DFT results

As at the Te position (site 2 of 5) in Sn8Pb2Se5Te5 (P1, #1) (1 out of 10) was studied in hybrid DFT (HSE06), where its substitutional energy equals 0.55 eV.
Within DFT (r2SCAN), a neutral Ga antisite on the Cu site in GaCuPdO4 (Imma, #74) (periodic cell with 28 atoms) is found to have an average outward movement of the atoms coordinating the defect site of -0.116 Å and a largest displacement of a host atom of 0.135 Å.
Within DFT (r2SCAN), Pb at the Zr position in K2NiF4-type ZrBa2O4 (1 out of 5) is found to have a substitutional energy of 8.12 eV.
A (001) slab of NaAsS2 (C2/c, #15) (8.2 Å thick film) was studied in rev-vdW-DF2, where its ionization potential equals 5.10 eV.
Within hybrid DFT (HSE06), AlIn4AsSb4 (Imm2, #44) is found to have a formation enthalpy of -0.25 eV atom⁻¹.
Au2PdLa3Mg3 (P-62m, #189) was studied in DFT (PBEsol), where its cell volume per atom equals 24.1 Å³ per atom.
Sn substituting for P (site 2 of 5) in Ga5AlP5Sb (Pmm2) (1 in 20) was studied in hybrid DFT (HSE06), where its calculated energy gap between occupied and unoccupied states equals 0.000 eV.
Within DFT (r2SCAN), Mg2C3 (C2/m) is found to have a cell parameter a of 4.773 Å, a unit-cell parameter b of 4.678 Å and a unit-cell edge length c of 5.012 Å. When it is measured, a = 4.831, b = 4.7 Å (synchrotron powder X-ray diffraction, on the paper's own axes).
Within hybrid DFT (HSE06), a (100) slab of WLi2O4-IV (C2/c, #15) (9.8 Å thick film) is found to have an E_surf of 0.30 J/m^2.
Within r²SCAN+D3(BJ)-ATM, a neutral Mo-site vacancy (next to 2 Mo, 2 Nb and 4 Ti) in Mo5NbTi2 (I4/mmm, #139) (periodic cell with 32 atoms) is found to have a mean density of states in a window of roughly ±0.4 eV centred on EF of 0.988 states/eV per atom.
A (100) slab of Sn3Pt7 (C2/m, #12) (15.2 Å thick film) was studied in hybrid DFT (HSE06), where its calculated band gap Eg equals 0.00 eV.
Within DFT (r2SCAN), a freestanding sheet of GaSF (P3m1, #156) (2-layer slab) (remark: doubtful) is found to have an ionization potential of 3.98 eV.
Within DFT (PBEsol), a (11-20) slab of U2PN2 (P-3m1, #164) (7.5 Å thick film) is found to have a mean nearest-neighbour distance of 2.262 Å, a slab thickness d between the centres of the outermost atoms of 5.590 Å and a min. internuclear distance of 2.118 Å.
Within r²SCAN+rVV10, a (010) slab of SrO2 (C2/c, #15) (7.6 Å thick film) is found to have an E_surf of 1.26 J/m^2.
Within HSE12, a (100) slab of Ba2HgAsBi (Cmc2_1, #36) (4.8 Å thick film) is found to have an ionization potential of 2.82 eV.
A (101) slab of Ga2PdSc3 (P4/mmm, #123) (12.6 Å thick film) was studied in r²SCAN+SOC, where its mean density of states in a window of roughly ±0.2 eV centred on EF equals 0.616 states/eV per atom.
Within rVV10, a freestanding sheet of Sn2CaS5 (Pmmn, #59) (1 monolayer) is found to have a calculated band gap Eg of 1.14 eV.
A neutral In-site vacancy in InK3Br4 (I4/mmm, #139) (periodic cell with 32 atoms) was studied in DFT (LDA), where its total spin moment per cell equals 0.956 μ_B and its largest atomic spin magnetic moment equals 0.344 μ_B.
A (110) slab of ordered Zr0.8Ti0.2N (I4/m, #87) (20.1 Å thick film) was studied in DFT (LDA), where its electron work function equals 2.75 eV.
Within hybrid DFT (HSE06), a (100) slab of Au2YbSi2 (I4/mmm, #139) (4.3 Å thick film) is found to have a calculated band gap Eg of 0.00 eV.
ordered Ta0.75Nb0.25B (Pm-3m, #221) was studied in WC (remark: doubtful: it includes the strain energy of another functional's geometry), where its formation enthalpy equals -0.66 eV atom⁻¹.
Cr2W8Nb3TiTa2 (Pm, #6) was studied in hybrid DFT (HSE06) (remark: doubtful: it includes the strain energy of another functional's geometry), where its mixing enthalpy with respect to R-3m TaNb2W4Cr and R-3m TaTi2W4Cr equals -0.332 meV atom⁻¹.
Within hybrid DFT (HSE06), Ti at the Bi position in BiAgLi2Cl6 (R3, #146) (1 out of 4) (remark: doubtful: the run may have ended in a false, metastable or unconverged electronic or spin state) is found to have a calculated maximum bandgap in the neighbourhood of the Fermi energy of 2.789 eV and a calculated energy gap between occupied and unoccupied states of 2.789 eV.
Within DFT (r2SCAN), the (100) surface of GdAu2Si2 (I4/mmm) (6.3 Å film) is found to have a mean density of states in a window of roughly ±0.2 eV centred on EF of 0.483 states/eV per atom, a degree of spin polarisation around EF of -0.41 % and a largest atomic spin magnetic moment of 7.251 μ_B.
Al2Ga3AsNP3 (C222_1, #20) was studied in DFT (PBEsol), where its formation enthalpy equals -0.47 eV atom⁻¹.
Within DFT (r2SCAN), the (101) surface of Mg4Au5Al (P4/mmm) (12.7 Å film) is found to have a mean nearest-neighbour distance of 2.731 Å, a slab thickness d between the centres of the outermost atoms of 11.98 Å and a min. internuclear distance of 2.573 Å.
A (10-11) slab of Al4Pt2Co (R-3m, #166) (10.7 Å thick film) was studied in DFT (r2SCAN), where its mean nearest-neighbour distance equals 2.470 Å, its slab thickness d between the centres of the outermost atoms equals 9.442 Å and its min. internuclear distance equals 2.413 Å.
Ti at the Mn position (next to 4 Mn and 4 Sn) in SnCoMn2 (F-43m, #216) (1 out of 16) was studied in DFT (PBEsol) (remark: doubtful), where its substitutional energy equals -0.60 eV.
A (110) slab of Zn2MgTe3 (Cmc2_1, #36) (12.8 Å thick film) was studied in HISS, where its electron affinity (EA) equals 3.03 eV.
Within DFT (PBEsol), Cs2PoI6 (Fm-3m, #225) is found to have a cell volume per atom of 44.7 Å³ per atom. In experiments on it, the volume is 45.52 Å³/atom (diffraction).
Within DFT (r2SCAN), a (110) slab of ZnRh3Cr2 (P4/mmm, #123) (6.3 Å thick film) (remark: doubtful) is found to have an electron work function of 4.53 eV.
The (110) surface of TaFe4Al3 (P4/mmm) (8.3 Å film) was studied in hybrid DFT (HSE06), where its mean density of states in a window of roughly ±0.2 eV centred on EF equals 0.312 states/eV per atom, its degree of spin polarisation around EF equals 9.42 % and its largest atomic spin magnetic moment equals 2.871 μ_B.